DFT results

Calculations on VBO4 (I-4) with r²SCAN yield a heat of formation of -2.49 eV per atom.
Calculations on Ta9Nb4O10 (P4/mmm) with r²SCAN yield a shear modulus μ of 113 GPa and a modulus of elasticity in tension of 295 GPa.
With r²SCAN, for the best-conducting or the mean polarisation, we obtain for Ba8MnGe (P4/nmm) (wavelength: 555, thickness: 10) (remark: above a zero of ε1 at 0.25 eV that is too damped to count) a lowest plasmon energy ħω_p (highest-conductivity or averaged polarization) of 6.93 eV.
Calculations on Cs2Te3 (Cmc21) with GGA-PBEsol yield a shear modulus μ of 9 GPa and a modulus of elasticity in tension of 22 GPa.
Calculations on chalcopyrite CuAlS2 with r²SCAN yield a density ρ of 3.50 g/cm³, an energy relative to competing phases of -62 meV/atom and a cohesive energy of 4.32 eV per atom. Experimentally, it has a density of 3.47 g/cm³ (chalcopyrite).
With HSE06, with r²SCAN's spin-orbit correction, we obtain for CdGa2GeAs4 (Pmn21) (wavelength: 850, thickness: 800, diameter: 10, bias: 2.8, gap: HSE06, bands: hse06) a calculated photodiode band gap of 0.88 eV.
With r²SCAN+rVV10, we obtain for TlBiS4 (P4/nbm) a mean atomic volume of 24.1 Å3/atom.
Calculations on Tl2Ni2O7 (C2) with perturbation theory (r²SCAN+U) yield an AMSET input high-frequency relative permittivity of 7.1.
Calculations on a (10-11)-oriented Co4Ge3Sb6Se3 surface (R-3) (no spin) with r²SCAN (remark: may be polar) yield a surface energy per unit area of 0.85 J/m².
With r²SCAN+rVV10, we obtain for the (10-12) surface of Bi2PTe3Br3 (P31m) (remark: perhaps lowered by a distortion) a surface energy per unit area of 0.34 J/m².
Calculations on Fr2Rb2Se (R-3m) with r²SCAN yield a r2SCAN logarithmically averaged phonon energy ħω_log of 3.0 meV and a λ × mean-squared phonon energy of 5 meV².
Calculations on ZnGeN2 (Pmc21) (temperature: 300) with r²SCAN yield a largest principal value of the r2SCAN BTE lattice thermal conductivity tensor at 300 K of 84.37 W m⁻¹ K⁻¹, a mean κ_lat at 300 K with no phonon–isotope scattering (r2SCAN phonon BTE) of 80.52 W m⁻¹ K⁻¹, a four-phonon contribution to the total scattering rate of heat-carrying phonons at 300 K (BTE, r2SCAN) of 3.9 %, a mean free path above which phonons carry half of the heat at 300 K (Boltzmann transport, r²SCAN) of 412.3 nm, a BTE-calculated LTC along the a axis at 300 K using r2SCAN of 84.37 W m⁻¹ K⁻¹ and a BTE-calculated b-direction phonon thermal conductivity κph at 300 K in r2SCAN of 59.75 W m⁻¹ K⁻¹.
With r²SCAN+rVV10, we obtain for ScAlCO (R-3m) a mean atomic volume of 11.6 Å3/atom. When it is measured, the volume is 11.55 Å³/atom (293 K, diffraction).
Calculations on a (1 1 0)-oriented Ag2Cd2GaAsSe6 surface (Cm) with r²SCAN yield a surface energy per unit area of 0.32 J/m².
With r²SCAN, we obtain for Y4ZrRh2N (C2/c) (spin-orbit: if heavy) a phonon-limited resistivity at 300 K along the most conductive direction (r2SCAN, with any spin-orbit correction) of 107.83 μΩ·cm, a ratio of worst-direction to best-direction resistivity in r2SCAN, after any SOC correction of 1.70, an electrical resistivity due to phonon scattering at 77 K in the Ziman approximation, using r2SCAN with any correction for spin-orbit interaction of 24.11 μΩ·cm, a r2SCAN phonon-limited temperature coefficient of resistivity α at 300 K with any correction for spin-orbit coupling of 0.358 % per K, a r2SCAN Drude scattering time τ of electrons at 300 K, including any SOC correction of 10.0 fs and an unscreened plasma frequency (r2SCAN, spin-orbit corrected where applicable) of 1.90 eV.
Calculations on NaTl-type LiZn (Fd-3m) (spin-orbit: if heavy) with linear response in r²SCAN yield an electron-phonon coupling constant λ of 0.44.